Computed values

We ran DFT-PBE on ZrMn6Sn6 in P6/mmm and found that its largest spin moment on one atom is 2.340 μB. Measurements on it find an ordered moment of 2.11 μB (powder, for Mn, 2 K, neutron diffraction).

We ran DFT-PBEsol on manganese monoxide (MnO) in I-4m2 and found that its largest spin moment on one atom is 4.027 μB. As measured, MnO (Fm-3m) has an ordered moment of 4.61 μB (for Mn, at 2 K, by neutron diffraction, on a powder).

When NaPdVF6 in P31c is calculated with DFT-r2SCAN, the largest spin moment on one atom is 1.660 μB.

When BaMn2As2O8 in R-3 is calculated with PBE+U, the largest spin moment on one atom is 4.600 μB.

When MnSbS3 in R-3 (biaxially strained by -2.4% in the (0001) plane, cell otherwise fixed) is calculated with vdW-DF-C09, the largest spin moment on one atom is 2.476 μB.

We ran vdW-DF-cx on WVSeTe3 in P3m1 (fixed WMoSeTe3 cell) and found that its largest spin moment on one atom is 0.966 μB.

We ran DFT-PBE on TiVO3 in R-3 (biaxially strained by +2% in the (0001) plane, cell otherwise fixed) (remark: not the ground state) and found that its largest spin moment on one atom is 1.603 μB, its energy relative to the unstrained cell is 10.15 meV/atom and its mean in-plane stress, positive in tension is 7.968 GPa.

When AgCrSSe in R3m (under uniaxial strain of +1.5% in the [0001] direction, other dimensions fixed) is calculated with DFT-PBEsol, the largest spin moment on one atom is 2.720 μB, the energy relative to the unstrained cell is 1.865 meV/atom and the uniaxial stress, positive in tension is 2.363 GPa.

We ran DFT-PBE on Rb2MnSe2 in Ibam (+5.4% [010]/[100] shear strain) and found that its largest spin moment on one atom is 4.136 μB, its energy relative to the unstrained cell is 2.246 meV/atom and its shear stress is 0.387 GPa.

When Ag2Mn2O3 in P43212 is calculated with DFT-r2SCAN, the largest spin moment on one atom is 4.400 μB.

When monoclinic Li2MnO3 ([010] axis strained uniaxially by -0.8%) is calculated with DFT (LDA), the largest spin moment on one atom is 2.515 μB, the energy relative to the unstrained cell is 0.514 meV/atom and the uniaxial stress, positive in tension is -2.205 GPa. Experiment gives unstrained Li2MnO3 (C2/m) an ordered moment of 2.345 μB (for Mn, 6 K, neutron powder diffraction).

When Pd2MnNiO4 in C2/m is calculated with DFT-PBE (remark: doubtful), the largest spin moment on one atom is 2.806 μB.

We ran DFT (LDA) on Zr2V3N5 in R-3m (-0.75% uniaxial strain along [0001]) (remark: doubtful) and found that its largest spin moment on one atom is 0.000 μB.

When L10 NiAu (alternating spin-up and spin-down (100) planes) is calculated with DFT-PBE, the largest spin moment on one atom is 0.000 μB and the energy relative to the ferromagnetic start is 0.52 meV per Ni atom.

When Co3Al2GeO8 in Imm2 is calculated with DFT-r2SCAN, the largest spin moment on one atom is 2.436 μB.

We ran DFT-PBE on LuMn5Sn in Pnma and found that its largest spin moment on one atom is 2.610 μB.

When Ba5V4AgO15 in R-3m is calculated with DFT-r2SCAN, the largest spin moment on one atom is 0.550 μB.

We ran DFT-HSE06 on MgAgAs-type ErNiSb and found that its largest spin moment on one atom is 3.016 μB.

We ran vdW-DF2 on a nanosheet of CdNi2Cl6 (fixed MnNi2Cl6 cell) and found that its largest spin moment on one atom is 1.477 μB.

We ran DFT-r2SCAN on Sr2HfMnO6 in I4/m and found that its largest spin moment on one atom is 2.771 μB.

When cochromite (cobalt(II) chromite) (-2.4% biaxial strain parallel to (001)) is calculated with PBE+U, the largest spin moment on one atom is 2.951 μB.

We ran DFT-HSE06 on chromium disulfide (CrS2) in I-42d and found that its largest spin moment on one atom is 2.589 μB.

When TaCo6In in P63/mmc is calculated with DFT-PBE, the largest spin moment on one atom is 1.170 μB.

When MnNiP2S6 in C2 (+2.4% biaxial strain parallel to (001)) is calculated with DFT-PBE, the largest spin moment on one atom is 4.057 μB.

We ran DFT-r2SCAN on SrVB3O7 in Cmme and found that its largest spin moment on one atom is 1.860 μB.

When K2NiO2 in I4/mmm (-3.6% biaxial strain parallel to (001)) is calculated with DFT-PBEsol, the largest spin moment on one atom is 1.204 μB, the energy relative to the unstrained cell is 10.59 meV/atom and the mean in-plane stress, positive in tension is -2.442 GPa.

When KEuPt2As2 in P-3m1 is calculated with revPBE, the largest spin moment on one atom is 6.558 μB.

We ran DFT-PBEsol on KCrAs2S7 in C2 (+0.8% biaxial strain in the (001) plane) and found that its largest spin moment on one atom is 2.682 μB, its energy relative to the unstrained cell is 0.509 meV/atom and its mean in-plane stress, positive in tension is 0.476 GPa.

When NaNdS2 in R-3m is calculated with revPBE, the largest spin moment on one atom is 3.128 μB.

We ran DFT (LDA) on AgFeO2 in Cmcm and found that its largest spin moment on one atom is 3.910 μB.

When CsScCoF6 in Imma is calculated with DFT-r2SCAN, the largest spin moment on one atom is 2.760 μB.

We ran PBE+U on HgMnTe2 in Cm and found that its largest spin moment on one atom is 4.567 μB.